Simulation summary

According to r²SCAN+U, sodium iron oxide (NaFe₂₁O₃₂) in C2 has a V/N of 10.9 Å³ per atom. According to r²SCAN+U, manganese gallium oxide (Mn₃GaO₆) in Ia3̄ has a V/N of 10.4 Å³ per atom. According to r²SCAN+U, dysprosium vanadium oxide (DyV₂O₄) in I4₁md has a V/N of 12.2 Å³ per atom. At the r2SCAN level, yttrium nitride (Y₅N₄) in C2/m shows a V/N of 16.6 Å³ per atom. At the r2SCAN level, V₂ZnSn₂ intermetallic in C2/m shows a V/N of 20.5 Å³ per atom. At the r2SCAN level, BaCO3 in P-6c2 shows a V/N of 18.4 Å³ per atom. As measured, BaCO3 (Pnma) has a volume of 15.23 Å³/atom (diffraction). According to r²SCAN+rVV10, silver bismuth telluride (AgBi₂Te₄) in P3m1 has a V/N of 31.4 Å³ per atom. According to r²SCAN+rVV10, bismuth copper oxide (BiCu₄O₄) in P1 has a V/N of 12.6 Å³ per atom. According to r2SCAN, magnesium selenide (MgSe) in Pnma has a V/N of 26.9 Å³ per atom. According to r2SCAN, YNi₂Au₃ intermetallic in Cm has a V/N of 16.5 Å³ per atom. According to r²SCAN+rVV10, titanium molybdenum telluride (TiMo₂Te₄) in C2/m has a V/N of 23.6 Å³ per atom. According to r²SCAN+U, NaCaFeO₂F₂ in P4/nmm has a V/N of 12.7 Å³ per atom.